PBEsol predicts that Ga₂AlAs₃ [P3m1, No. 156] has an a-axis lattice constant of 4.024 angstrom, a cell length c of 9.846 angstrom, a theoretical density of 4.706 g cm⁻³, a mean NN distance of 2.461 angstrom and an avg. distance from Ga to its 4 NNs of 2.465 angstrom.
PBE+D3(BJ) predicts that a 2D form of indium(II) telluride (InTe) (two layers, parallel, Te over Te) has an a-axis lattice constant of 4.289 angstrom, a mean NN distance of 2.815 angstrom, an out-of-plane distance between the outermost atoms of 15.24 angstrom and a distance between the centres of the two layers of 9.636 angstrom.
PBE+D3(BJ) gives a sheet of CoO2 an a-axis lattice constant of 2.805 angstrom, a mean NN distance of 1.872 angstrom and an out-of-plane distance between the outermost atoms of 1.879 angstrom.
PBE+D3(BJ) gives a 2D form of InPN₂ (two layers, parallel, N over N) an a-axis lattice constant of 2.991 angstrom, a mean NN distance of 1.812 angstrom, an out-of-plane distance between the outermost atoms of 10.86 angstrom and a distance between the centres of the two layers of 7.126 angstrom.
PBEsol gives TaSiC2 [P63mc] an a-axis lattice constant of 3.203 angstrom, a cell length c of 10.98 angstrom, a theoretical density of 7.930 g cm⁻³, a mean NN distance of 1.957 angstrom and an avg. distance from Si to its 4 NNs of 1.926 angstrom.
PBEsol gives AgAuY₂O₄ [P6̄m2, No. 187] an a-axis lattice constant of 3.512 angstrom, a cell length c of 12.10 angstrom, a theoretical density of 7.022 g cm⁻³, a mean NN distance of 2.079 angstrom and an avg. distance from Y to its 6 NNs of 2.264 angstrom.
PBE+D3(BJ) gives a 2D form of ordered In₀.₅Ga₀.₅S (two layers, parallel, S over Ga) an a-axis lattice constant of 3.727 angstrom, a mean NN distance of 2.447 angstrom, an out-of-plane distance between the outermost atoms of 12.87 angstrom and a distance between the centres of the two layers of 7.921 angstrom.
rev-vdW-DF2 gives a 2D form of elemental silicon (Si) (two layers, parallel, Si over Si) an a-axis lattice constant of 4.127 angstrom, a mean NN distance of 2.383 angstrom, an out-of-plane distance between the outermost atoms of 2.414 angstrom and a distance between the centres of the two layers of 2.414 angstrom.
PBE+D3(BJ) gives Hf2SSeTe2 [P3m1] an a-axis lattice constant of 3.768 angstrom, a cell length c of 12.60 angstrom, a theoretical density of 7.752 g cm⁻³, a mean NN distance of 2.689 angstrom and an avg. distance from Hf to its 3 NNs of 2.593 angstrom.
As measured, Ba3NBi (P63/mmc) has a = 7.613, c = 6.681 Å (Guinier powder XRD). PBE gives hexagonal antiperovskite Ba₃NBi an a-axis lattice constant of 7.765 angstrom, a cell length c of 6.800 angstrom, a theoretical density of 5.938 g cm⁻³, a mean NN distance of 2.952 angstrom and an avg. distance from N to its 6 NNs of 2.719 angstrom.
PBE+D3(BJ) gives a 2D form of ScBiSe₂Te (two layers, parallel, Te over Se) an a-axis lattice constant of 4.036 angstrom, a mean NN distance of 2.829 angstrom, an out-of-plane distance between the outermost atoms of 17.31 angstrom and a distance between the centres of the two layers of 10.46 angstrom.
As measured, VO2 (P42/mnm) has a = 4.53, c = 2.869 Å (rutile, tetragonal high-temperature phase) and a density of 4.65 g/cm³ (tetragonal, theoretical density). PBEsol gives rutile vanadium(IV) oxide [P4₂/mnm, No. 136] an a-axis lattice constant of 4.554 angstrom, a cell length c of 2.816 angstrom, a theoretical density of 4.716 g cm⁻³, a mean NN distance of 1.913 angstrom and an avg. distance from V to its 6 NNs of 1.917 angstrom.
PBE+D3(BJ) gives a 2D form of magnesium diiodide (MgI₂) an a-axis lattice constant of 4.128 angstrom, a mean NN distance of 2.917 angstrom and an out-of-plane distance between the outermost atoms of 3.363 angstrom.
PBEsol predicts that Pb2SSe [P3m1] has an a-axis lattice constant of 4.140 angstrom, a cell length c of 7.398 angstrom, a theoretical density of 7.944 g cm⁻³, a mean NN distance of 2.970 angstrom and an avg. distance from Pb to its 6 NNs of 3.024 angstrom.
PBE gives SnSiC2 [P63mc] an a-axis lattice constant of 3.342 angstrom, a cell length c of 11.05 angstrom, a theoretical density of 5.311 g cm⁻³, a mean NN distance of 1.966 angstrom and an avg. distance from Si to its 4 NNs of 1.978 angstrom.
PBEsol predicts that W6ReMo [P2/m] (1 + 1 superlattice) (remark: doubtful: the k-mesh, or the interpolation on it, may be too coarse) has an a-axis lattice constant of 2.727 angstrom and a lattice constant b of 4.437 angstrom.
PBE+D3(BJ) predicts that a 2D form of B₂S₂Te has an a-axis lattice constant of 3.103 angstrom, a mean NN distance of 2.050 angstrom and an out-of-plane distance between the outermost atoms of 6.473 angstrom.
PBE+D3(BJ) predicts that a sheet of AsSbSe2Te (two layers, turned 180°, Se over Se) has an a-axis lattice constant of 3.949 angstrom, a mean NN distance of 2.768 angstrom, an out-of-plane distance between the outermost atoms of 17.39 angstrom and a distance between the centres of the two layers of 10.44 angstrom.
PBE+D3(BJ) gives a 2D form of bismuth triselenide (Bi₂Se₃) (two layers, parallel, Se over a deeper Se) an a-axis lattice constant of 4.127 angstrom, a mean NN distance of 2.900 angstrom, an out-of-plane distance between the outermost atoms of 16.55 angstrom and a distance between the centres of the two layers of 9.531 angstrom.
PBE+D3(BJ) gives a 2D form of SnSeTe (two layers, parallel, Te over Sn) an a-axis lattice constant of 3.926 angstrom, a mean NN distance of 2.824 angstrom, an out-of-plane distance between the outermost atoms of 9.799 angstrom and a distance between the centres of the two layers of 6.340 angstrom.
PBE predicts that Ti₅Nb [Cm, No. 8] has an a-axis lattice constant of 10.74 angstrom, a lattice constant b of 2.844 angstrom, a cell length c of 7.068 angstrom, a theoretical density of 5.241 g cm⁻³, a mean NN distance of 2.764 angstrom and an angle between the a and c axes of the conventional cell of 102.8 degrees.
rev-vdW-DF2 predicts that a 2D form of GeSb₂STe₃ (two layers, turned 180°, Te over Te) has an a-axis lattice constant of 4.152 angstrom, a mean NN distance of 2.909 angstrom, an out-of-plane distance between the outermost atoms of 25.17 angstrom and a distance between the centres of the two layers of 14.53 angstrom.
PBEsol predicts that ThAu [Cmcm] has an a-axis lattice constant of 3.795 angstrom, a lattice constant b of 11.70 angstrom, a cell length c of 4.528 angstrom, a theoretical density of 14.18 g cm⁻³, a mean NN distance of 2.975 angstrom and an avg. distance from Th to its 7 NNs of 3.144 angstrom.
PBE+D3(BJ) predicts that a 2D form of platinum(IV) selenide (PtSe₂) (two layers, turned 180°, Se over a deeper Se) has an a-axis lattice constant of 3.716 angstrom, a mean NN distance of 2.518 angstrom, an out-of-plane distance between the outermost atoms of 7.930 angstrom and a distance between the centres of the two layers of 5.288 angstrom.